r²SCAN predicts that Ni5Ag3 in Cmmm (remark: without LO-TO splitting) has a top zone-centre optical mode of 248 cm⁻¹. GGA-PBEsol predicts that LuAsO4 in P2/c (on the lattice of LuVO4) (remark: without LO-TO splitting) has a top zone-centre optical mode of 795 cm⁻¹. Experiment gives unstrained LuAsO4 (I41/amd) a highest zone-centre phonon of 905 cm⁻¹ (polarised Raman).